DFT results

As2 Ba1 Ga2 (P2₁/c, no. 14), pressurized to 1.5 GPa | PBEsol | calculated energy gap 1.09 eV
CdPtH6 (R-3) | PBE (remark: doubtful) | direction-averaged hole mass m_h (harmonic mean) 0.435 m_0
Bi2 Cd3 (Pn-3m, no. 224), at the lattice parameters of Cd₃Sb₂ | PBEsol (remark: doubtful) | electronic density of states near the Fermi level (within about 0.2 eV) 0.344 states/eV per atom
ordered Cd₀.₅Zn₀.₅S₀.₅Se₀.₅ (P3m1, no. 156) | r2SCAN+rVV10 | atomic volume 23.7 Å^3/atom
ordered MoSe₀.₂₅Te₁.₇₅ (Pm, no. 6), (001) plane strained biaxially by -1.6% | rev-vdW-DF2 | calculated smallest valence-to-conduction band gap at the same k-point 0.734 eV
CdAl4O7 (C2/c), +2.4% uniaxial strain along [100], other dimensions held | rSCAN | strain-induced change in total energy 3.811 meV atom⁻¹ | applied uniaxial stress (σ > 0 for tension) 4.793 GPa
Ga5PAs4 (R3m), -0.5% biaxial strain in the (0001) plane | PBE | calculated smallest valence-to-conduction band gap at the same k-point 0.397 eV; vs measured: unstrained Ga5PAs4 (alloy, F-43m): band gap = 1.62 eV (300 K)
AgInAsCl (I212121), -2% biaxial strain in the (001) plane | HSE06@PBE (remark: doubtful: the step to a band edge, which was taken from another method's bands, may not hold here) | calculated smallest valence-to-conduction band gap at the same k-point 1.044 eV